monoclinic Pt2NiAg3 [C2/m, No. 12]
functional: MACE-MPA-0 (machine-learned potential)
volume: 16 Å^3/atom

tetragonal Nb3Si2 [P4/mbm, No. 127], +1.6% (100) biaxial strain
functional: r2SCAN
volume: 16 Å^3/atom

tetragonal CrNi [P4/mmm, No. 123]
functional: PBEsol
volume: 11 Å^3/atom

orthorhombic Pb4GaTaO8 [Cmmm, No. 65]
functional: PBEsol
volume: 14 Å^3/atom

tetragonal CdIn2Se4 [P-42m, No. 111]
functional: r2SCAN
volume: 29 Å^3/atom

Co2FeAl [Fm-3m], +2.4% biaxial strain in the (110) plane
functional: WC
volume: 12 Å^3/atom

trigonal NaLi2AcSb2 [P-3m1, No. 164]
functional: mBEEF
volume: 25 Å^3/atom

hexagonal MgYCu2 [P63/mmc, No. 194], pressure: 20 GPa
functional: PBEsol
volume: 15 Å^3/atom

scheelite-type SrZnF4, +1.5% (100) biaxial strain
functional: r2SCAN
volume: 15 Å^3/atom
measured: unstrained SrZnF4 (I41/a): volume 14.42 Å³/atom (diffraction)

monoclinic Sr2Ni2SnSi3 [Cm, No. 8]
functional: r2SCAN
volume: 20 Å^3/atom

monoclinic Cd3Y4Fe2 [P2/m, No. 10]
functional: MACE-MPA-0 (machine-learned potential)
volume: 24 Å^3/atom

BeCu2HfTe4 [I-4]
functional: PBEsol
volume: 26 Å^3/atom

tetragonal CeCoNiAs2 [P4/nmm, No. 129], uniaxial [110] strain of -1.2%
functional: PBEsol
volume: 16 Å^3/atom

tetragonal TiZnPb2 [P4/mmm, No. 123]
functional: PBEsol
volume: 21 Å^3/atom

tetragonal Co4Ga3Sn [P4/mmm, No. 123], uniaxial [100] strain of +0.75%
functional: PET-OMAD-S (machine-learned potential)
volume: 12 Å^3/atom

triclinic Ni12AlAgCu2 [P-1, No. 2], -1.5% (010) biaxial strain
functional: EAM (force field)
volume: 12 Å^3/atom

monoclinic RbCuAg2Se2 [C2/m, No. 12]
functional: PBEsol
volume: 29 Å^3/atom

tetragonal La3RhSe2 [I4/mmm, No. 139]
functional: PBEsol
volume: 27 Å^3/atom

CdCo2AsP [I4mm]
functional: HSE06
remark: doubtful
volume: 14 Å^3/atom

Ir3Cu2Zn3 [Immm]
functional: PBEsol
volume: 13 Å^3/atom

cubic Hf3SbN [Pm-3m, No. 221]
functional: r²SCAN+rVV10
volume: 17 Å^3/atom

CoPdGeSi3 [R3m]
functional: MACE-MPA-0 (machine-learned potential)
volume: 15 Å^3/atom

stannite Ag2ZnSiSe4
functional: SevenNet-0 (machine-learned potential)
volume: 25 Å^3/atom

tetragonal TaMnPd6 [P4/mmm, No. 123], pressure: 15 GPa
functional: PBEsol
volume: 14 Å^3/atom